Crystal & Space group & Method & E$_{form}$ [eV per atom] & observed \\
\hline
Cu$_3$FeTi$_8$ & P4/mmm & DFT (r2SCAN) & -0.11 & - \\
Al$_2$GaCu & Cmcm & DFT (r2SCAN) & -0.03 & - \\
Mg31NiO32 & Pm-3m & r²SCAN+U & -2.99 & - \\
U$_2$Cs$_3$SCl$_{10}$ & I4/mmm & r²SCAN+U & -2.11 & - \\
Au$_5$Ba$_8$ & C2/m & DFT (r2SCAN) & -0.62 & - \\
Sn$_{12}$La$_3$Ca & P4/mmm & DFT (r2SCAN) & -0.51 & - \\
AgNi$_3$Sb$_8$ & R$\bar{3}$ & DFT (r2SCAN) & -0.08 & - \\
Tl5BrCl5 & C2/m & r²SCAN+rVV10 & -1.03 & - \\
NaTiO2 & C2/m & r²SCAN+U & -2.73 & - \\
SnY$_2$Rb$_2$S$_6$ & C2/m & r²SCAN+rVV10 & -1.70 & - \\
CaMnSi & P4/nmm & r²SCAN+rVV10 & -0.53 & - \\
SrMgSnBr6 & P42nm & r²SCAN+rVV10 & -1.58 & - \\
Zn$_2$Ni$_3$Ta & P4/mmm & DFT (r2SCAN) & -0.23 & - \\
BaSrCuO4 & I4mm & DFT (r2SCAN) & -1.96 & - \\
Pu$_2$CsF$_7$ & Cmmm & DFT (r2SCAN) & -3.89 & - \\
Ba$_5$GeSb$_2$ & Pnma & r²SCAN+rVV10 & -1.09 & - \\
PtPdRhMn & Pmmm & DFT (r2SCAN) & -0.34 & - \\
Sr2Cu2Al3 & C2/m & DFT (r2SCAN) & -0.26 & - \\
FeMnGdSi$_2$ & I$\bar{4}$m2 & DFT (r2SCAN) & -0.58 & - \\
Ba4Ta2O9 & P-3c1 & DFT (r2SCAN) & -3.15 & - \\
Cu$_2$Y$_3$B$_2$N$_3$ & I4/mmm & DFT (r2SCAN) & -1.21 & - \\
trigonal K3ZnMn2F9 & P-3m1, No. 164 & r²SCAN+U & -2.97 & - \\
FeYGe & I4/mmm & DFT (r2SCAN) & -0.53 & - \\
Cu$_2$BaSb$_3$ & I4/mmm & r²SCAN+rVV10 & -0.39 & - \\
Ca2Pd4Sn3As & P-4m2 & DFT (r2SCAN) & -0.68 & - \\
PrP5O14 & P21/c & DFT (r2SCAN) & -2.53 & - \\
ZrSrSb & P4/nmm & r²SCAN+rVV10 & -0.88 & - \\
In$_3$PdCa & I4mm & DFT (r2SCAN) & -0.53 & - \\
Mg3Zn2 & Immm & DFT (r2SCAN) & -0.06 & - \\
orthorhombic CuSe$_2$ & - & DFT (r2SCAN) & -0.13 & formation enthalpy = -43.1 kJ/mol (powder, 298.15 K, calorimetry) \\
SnPb$_3$Ca$_2$Te$_6$ & C2/m & r²SCAN+rVV10 & -0.92 & - \\
CdCe$_3$Rb$_3$S$_8$ & R$\bar{3}$m & r²SCAN+rVV10 & -1.77 & - \\